Calculations on Rb2GeCl2Br4 (C2/m) with PET-MAD-S 1.6+D3(BJ) (machine-learned potential) (remark: doubtful) yield a bulk modulus K of 17 GPa.
Calculations on Ta3Ni intermetallic (Pm-3n) (on the lattice of V3Ni) with r2SCAN+rVV10 yield a calculated energy band gap of 0.00 eV.
Calculations on Ta4NbW (C2/m) (+1.6% biaxial strain in the (010) plane) with DFT (r2SCAN) yield a cell volume per atom of 17.9 Å³ per atom.
With DFT (r2SCAN), we obtain for YSc2InN4 (yttrium scandium indium nitride) (P-42m) a cell volume per atom of 15.6 Å³ per atom.
Calculations on AlB2InP4 (Pmm2) with DFT-LDA (remark: without LO-TO splitting) yield an ω_max(Γ) of 660 cm⁻¹.
With DFT (PBEsol), we obtain for BaSrRhNiO6 (F-43m) a bulk modulus K of 142 GPa.
Calculations on MgCdCu (P4/nmm) (on the lattice of MgAgCu) with DFT (PBEsol) (remark: doubtful: it relaxed to a cell whose proportions differ from the given one's by over 8%) yield a calculated energy band gap of 0.00 eV.
Calculations on MgIr2In intermetallic (Fm-3m) with DFT (PBEsol) yield a bulk modulus K of 186 GPa.
Calculations on Ta2VN3 (tantalum vanadium nitride) (Cm) with DFT (PBEsol) yield an enthalpy of formation of -1.32 eV/atom.
With DFT (r2SCAN), we obtain for LaO6SbSn (P312) (remark: doubtful) a harmonic mean of the directional hole effective masses of 2.991 mₑ.
With DFT (PBEsol), we obtain for MgY2ZrN4 (I-42m) (on the lattice of MgIn2ZrN4) a static dielectric constant of 11.4.
With HSE06+D3, we obtain for Bi4S3Sb2 (P-3m1) (+2.25% biaxial strain in the (0001) plane) a cell volume per atom of 29.1 Å³ per atom.
With DFT-LDA, we obtain for Ru2PtNi intermetallic (Cmmm) (+1.6% biaxial strain in the (100) plane) a DOS within ~0.2 eV of E_F of 1.497 states/eV per atom, a ⟨v_F⟩ of 3.510 10⁵ m/s, an elastic strain energy of 10.10 meV/atom and an avg. in-plane stress (+ = tension) of 7.829 GPa.
Calculations on CdCu2Se3SnTe (Cm) (-0.5% biaxial strain in the (010) plane) with LAK yield a calculated energy band gap of 0.22 eV.
With PET-OMat-S (machine-learned potential), we obtain for BaMgZn2Ga2 intermetallic (P-3m1) a cell volume per atom of 22.9 Å³ per atom.
Calculations on ScGa2AlN4 (scandium gallium aluminum nitride) (I-4) (on the lattice of ScIn2AlN4) with DFT (PBEsol) yield a calculated energy band gap of 2.10 eV.
Calculations on MgNiTh2N4 (Pmm2) with PET-MAD-S 1.6 (machine-learned potential) yield a cell volume per atom of 14.8 Å³ per atom.
Calculations on CHf2N (P4/nmm) with DFT (r2SCAN) yield a unit cell dimension a of 3.238 Å, a lattice constant c of 9.203 Å, a theoretical density of 13.18 g cm⁻³ and a mean nearest-neighbour (NN) spacing of 2.251 Å.
With DFT (r2SCAN), we obtain for wakefieldite (yttrium orthovanadate) a G_VRH of 53.35 GPa, a Hill Young's modulus E_H of 142.1 GPa, an elastic stiffness constant C11 of 254.5 GPa, an elastic stiffness constant C12 of 50.51 GPa and an elastic stiffness constant C13 of 88.77 GPa. Experimentally, YVO4 (I41/amd) has a Young's modulus of 133 GPa, a C11 of 244.5 GPa (zircon, 300 K, ultrasonic), a C12 of 48.9 GPa and a C13 of 81.2 GPa.
With DFT (PBEsol), we obtain for FeAuNi intermetallic (I4mm) (remark: without LO-TO splitting) an ω_max(Γ) of 254 cm⁻¹.
With DFT (r2SCAN), we obtain for BaReN3 (Cmcm) a cell volume per atom of 16.3 Å³ per atom.
With hybrid DFT (HSE06), we obtain for In2AlGaS4 (indium aluminum gallium sulfide) (P1) a calculated energy band gap of 1.41 eV.
With SevenNet-0 (machine-learned potential), we obtain for SrRhGe3 (strontium rhodium germanide) (I4mm) (at 5 GPa) (remark: without LO-TO splitting) an ω_max(Γ) of 230 cm⁻¹.
Calculations on HfTiB4 (hafnium titanium boride) (P6/mmm) with PET-OMAD-S (machine-learned potential) yield an elastic stiffness constant C44 of 227.8 GPa, an isotropic Poisson ratio (VRH) of 0.118, a longitudinal wave velocity of the polycrystalline aggregate of 8.043 km s⁻¹, a transverse sound velocity v_t of the polycrystalline aggregate of 5.293 km s⁻¹ and a Debye temperature from elastic wave velocities of 827.5 K.
Calculations on TaMoCN (Pmn21) with optB88-vdW (remark: doubtful: it includes the strain energy of another functional's geometry) yield an enthalpy of formation of -0.58 eV/atom.
Calculations on SSe5Sn3 (R3) (+1.2% shear strain between [1-100] and [11-20]) with rVV10 (remark: without LO-TO splitting) yield an ω_max(Γ) of 260 cm⁻¹.
Calculations on Hf6Se3Te (Amm2) (+0.5% biaxial strain in the (001) plane) with r2SCAN+D3(BJ) yield a calculated energy band gap of 0.00 eV.
Calculations on wurtzite indium(III) arsenide (+1.6% uniaxial strain along [0001]) with GFN1-xTB (tight binding) yield an elastic strain energy of 1.495 meV/atom and a σ (uniaxial, tension positive) of 1.078 GPa.
Calculations on TaNbN2 (Pmm2) with DFT (r2SCAN) yield a DOS within ~0.2 eV of E_F of 0.040 states/eV per atom.
Calculations on NbBTe (R-3m) with optB86b-vdW yield an enthalpy of formation of -0.59 eV/atom.
Calculations on GeSe (P3m1) with rev-vdW-DF2 yield a cell volume per atom of 25.9 Å³ per atom. In the lab, GeSe (Pnma) shows a volume of 22.57 Å³/atom (diffraction).
Calculations on titanium(II) sulfide (P-6m2) with rVV10 yield a lowest ω_opt(Γ) (< 0 if imaginary) of 311.4 cm⁻¹.